| formula | space group | case | theory | remark | result | expt. |
|---|---|---|---|---|---|---|
| tetragonal iron(II) oxide (FeO) | P42/mmc, tetragonal | - | PBE | not the ground state | density of states within about 0.2 eV of the Fermi level 0.898 states/eV per atom; mean Fermi velocity 1.745 10⁵ m/s; spin polarisation near the Fermi level -65.89 %; largest spin moment on one atom 2.086 μB | FeO (Fm-3m): ordered moment = 4.03 μB (for Fe, for the composition Fe₀.₉₉O, at 8 K, by neutron diffraction, on a powder) |
| rhombohedral CdMnO2 | R-3m, rhombohedral | +2.4% (0001) biaxial strain, out-of-plane dimension fixed | PBEsol | doubtful | density of states within about 0.2 eV of the Fermi level 0.156 states/eV per atom; spin polarisation near the Fermi level 85.04 % | - |
| elpasolite Cs2NaYBr6 | Fm-3m | - | r2SCAN | - | calculated smallest direct gap 4.732 eV | - |
| monoclinic silicon diselenide (SiSe2) | C2, monoclinic | (001) plane strained biaxially by +2% | HSE06@PBE | - | calculated smallest direct gap 2.396 eV | - |
| monoclinic Cd4Hg4S7Se | Pm, monoclinic | (001) plane strained biaxially by -0.5% | SevenNet-0 (machine-learned potential) | - | volume 27.0 Å³/atom | - |
| monoclinic ZrMoPt4Si6 | Pm, monoclinic | - | PET-OMat-S (machine-learned potential) | without LO-TO splitting | top optical phonon 396 cm-1 | - |
| tetragonal sodium niobate | P4/mbm, tetragonal | - | WC | doubtful | hole mass (harmonic mean over directions) 1.650 m_e | - |
| rhombohedral GeBiSbTe4 | R3m, rhombohedral | (0001) plane strained biaxially by +0.8% | LDA | - | density of states within about 0.2 eV of the Fermi level 0.180 states/eV per atom | - |
| orthorhombic In2GaAlAs4 | Fmm2, orthorhombic | - | PBE | doubtful: the result may have an error that comes from the set-up or the analysis | mean distance from the As site to its first shell of neighbours 2.566 Å | - |
| trigonal Al4TeSeS2 | P3m1, trigonal | - | r2SCAN+D4 | - | mean electron mass 0.66 m_e | - |
| tetragonal WSnO4 | P4/mmm, tetragonal | (110) plane strained biaxially by +2.4% | PBE | - | strain normal to the (110) plane -0.729 % | - |
| trigonal Cu2InAlO4 | P-3m1, trigonal | (0001) plane strained biaxially by +0.8% | RPBE | doubtful | hole mass (harmonic mean over directions) 3.238 m_e | - |